DFT results

DFT (r2SCAN) run on UIrSi (Pnma) finished: shear elastic modulus = 59.7 GPa, Young's modulus of elasticity = 160 GPa, Poisson ratio = 0.34, density = 13.8 g/cm3, incompressibility K = 158 GPa, universal anisotropy = 0.20
DFT (r2SCAN) run on AlTaTi (No. 194) finished: DOS at EF with SOC = 0.33 per eV per atom, E_coh (SOC) = 5.60 eV per atom
DFT (r2SCAN) run on Ag2BiGa2 (No. 139) finished: Vzz(Ag) = -4.28 ×10²¹ V/m², silver electric field gradient (EFG) asymmetry parameter = 0.00, Vzz(Ga) = 1.47 ×10²¹ V/m², gallium electric field gradient (EFG) asymmetry parameter = 0.00, Ga NQCC (absolute value) = 6.08 MHz, highest NQR transition frequency for Ga = 3.04 MHz
DFT (r2SCAN) run on AuCaScZn (No. 99) (remark: metallic, and in good metals electrons carry most of the heat) finished: Pugh's ratio B/G = 1.81, compressional wave velocity = 4.03 km/s, shear wave velocity = 2.27 km/s, vm = 2.53 km/s, TD = 272 K, minimal lattice thermal conductivity (k_min) = 0.62 W/m-K
DFT (r2SCAN) run on LaRh3SiB (Cmcm) finished: plasma frequency = 2.53 eV, rms electron group velocity at EF = 4.12 ×10⁵ m/s, electrical resistivity times electron MFP = 33.3 ×10⁻¹⁶ Ω m², minimum plasma frequency = 2.00 eV, Drude plasma energy (maximum over directions) = 2.78 eV, resistivity × MFP along the best axis = 26.4 ×10⁻¹⁶ Ω m²
r²SCAN+rVV10 run on KPrS2 (No. 166) finished: electron effective mass = 0.56 m_0
DFT (r2SCAN) run on FeNiTi4 (No. 216) finished: net spin moment = 0.03 μB per atom
r²SCAN+rVV10 run on Bi4O3Sr10 (No. 139) finished: interband ε2 at 0.5 eV = 28, interband ε2 at 0.75 eV = 14, interband ε2 at 1 eV = 8.0, interband ε2 at 1.25 eV = 3.7, interband ε2 at 1.5 eV = 1.2, interband ε2 at 2 eV = 0.32
DFT (r2SCAN) run on alpha-cristobalite SiO2 (P41212) finished: theoretical lowest direct bandgap = 6.34 eV; vs measured: SiO2 (P42/mnm): optical gap 8.75 eV (single crystal, 290 K, optical absorption threshold)
r²SCAN+rVV10 run on Rb2GeCl6 (Fm-3m) finished: shortest Ge–Cl bond length = 2.31 Å, shortest Rb–Cl bond length = 3.48 Å
DFT (r2SCAN) run on NpPd2Ge2 (I4/mmm) finished: PDOS(EF) of neptunium 6d orbitals per eV per atom of Np = 0.63, PDOS(EF) of neptunium 5f orbitals per eV per atom of Np = 0.34, PDOS(EF) of palladium 4d orbitals per eV per atom of Pd = 0.34, PDOS(EF) of germanium 4s orbitals per eV per atom of Ge = 0.048, PDOS(EF) of germanium 4p orbitals per eV per atom of Ge = 0.35
DFT (r2SCAN) run on ordered CaRh2In0.5Ga1.5 (No. 115) finished: reflectivity (450 nm) = 54 %, reflectivity (550 nm) = 60 %, reflectivity (633 nm) = 62 %, reflectivity (650 nm) = 62 %